DFT results

| Compound | Space group | System | measured | Theory | Remark | Result |
|---|---|---|---|---|---|---|
| HfPdCu | P4/nmm, tetragonal | - | - | TM | - | density of states N(E) averaged over approximately EF ± 0.2 eV 0.319 states/eV per atom |
| HoCo3B2 | P6/mmm, hexagonal | - | saturation moment per atom 1.627 μB (magnetization at 4.2 K up to 7 T) | DFT (PBEsol) | doubtful: the cells may be in different spin or electronic states, so their differences needn't come from the stated change | total magnetic moment per atom 0.71 μ_B/atom |
| MgCdPtO4 | Imma, orthorhombic | - | - | SevenNet-l3i5 (machine-learned potential) | - | Debye temperature ΘD from the average sound velocity 319.7 K |
| YIn5O9 | Cm, monoclinic | - | - | r²SCAN+D3(BJ)-ATM | - | directional harmonic mean hole mass ⟨1/mh*⟩⁻¹ 1.309 m_e |
| SnCd4Se2Te3 | R3m, rhombohedral | - | - | TASK | - | density of states N(E) averaged over approximately EF ± 0.2 eV 0.121 states/eV per atom |
| Ba2BeN2 | I4/mmm, tetragonal | - | - | r2SCAN meta-GGA | - | density 5.069 g/cm³; average nearest-neighbour interatomic distance 2.004 Å; a 4.103 Å; c-axis lattice parameter 12.13 Å; average distance from the Ba site to its 5 nearest neighbors 2.872 Å |
| CaNbNO2 | P4mm | - | - | TASK | doubtful | average electron effective mass 0.69 m_e |
| Ga2TeS4 | C2/m, monoclinic | - | - | SevenNet-0+D3(BJ) (machine-learned potential) | - | bulk modulus K 18 GPa |
| MgCu2SnSSe3 | Cm, monoclinic | - | - | DFT (PBEsol) | - | atomic volume 22.7 Å³ per atom |
| YScNi4Ga2 | P-6m2, hexagonal | - | - | SOGGA | - | heat of formation -0.58 eV/atom |
| Cu2SnCl6 | R3, rhombohedral | - | - | rVV10 | - | calculated bandgap 0.35 eV |
| indium phosphate | Cmmm, orthorhombic | shear strain of +5.4% between the [010] and [100] directions | - | DFT (PBEsol) | doubtful: two programs disagree under PBEsol | wavenumber of the lowest-lying optical phonon at the Brillouin zone centre (negative if imaginary) -51.77 cm⁻¹ |
| HfCuNiAl | F-43m, cubic | - | - | r2SCAN meta-GGA | - | e-ph coupling constant 0.376; electron MFP at 300 K 5.929 nm |
| laitakarite (Bi4Se3) | R-3m, rhombohedral | uniaxially strained by -4.5% along [1-100] | - | GFN1-xTB (tight binding) | - | E_strain 8.822 meV/atom; uniaxial stress σ (positive in tension) -2.186 GPa |
| HfZr3Pd6Ag2 | I4mm, tetragonal | - | - | SevenNet-0 (machine-learned potential) | - | heat of formation -0.60 eV/atom |
| Zn5S4Te | R3m, rhombohedral | - | - | SCAN+rVV10 | - | calculated lowest direct band-gap energy E_dir 0.616 eV |
| Rb2CaMgAs2 | P-4m2, tetragonal | using the Rb2CaMgSb2 cell parameters | - | DD-r²SCANH | - | calculated lowest direct band-gap energy E_dir 1.786 eV |
| HgCdSe2 | Pmc21, orthorhombic | - | - | DFT (PBEsol) | - | heat of formation -0.38 eV/atom |
| LaPtAl4Ge2 | R-3m, rhombohedral | - | - | r2SCAN meta-GGA | - | wavenumber of the lowest-lying optical phonon at the Brillouin zone centre (negative if imaginary) 64.73 cm⁻¹ |
| VNb | Fd-3m, cubic | - | - | HSE06 hybrid DFT | doubtful: a missing or small moment may come from starting with too little spin, or none | atomic volume 15.5 Å³ per atom |
| CaLaCoCu | Amm2 | on the lattice of CaLaIrCu | - | r2SCAN meta-GGA | - | density of states N(E) averaged over approximately EF ± 0.2 eV 0.775 states/eV per atom; average Fermi velocity 2.896 10⁵ m/s |
| YCuSnS3 | P21/m | - | - | r2SCAN meta-GGA | - | average electron effective mass 0.85 m_e |
| tetragonal zircon BiVO4 | I41/amd | -0.8% biaxial strain in the (001) plane | unstrained BiVO4 (dreyerite, I41/amd): density 6.25 g/cm³ (X-ray); unstrained BiVO4 (dreyerite, zircon type, I41/amd): a = 7.303, c = 6.458 Å | r2SCAN meta-GGA | - | a 7.245 Å; c-axis lattice parameter 6.475 Å; density 6.330 g/cm³; average nearest-neighbour interatomic distance 1.820 Å; minimum distance from Bi to its nearest neighbors 2.364 Å; distance from bismuth to the furthest atom in its first coordination sphere 2.518 Å |
| Ta2SiGe3 | P3m1, trigonal | - | - | MS2 | - | density of states N(E) averaged over approximately EF ± 0.2 eV 0.741 states/eV per atom |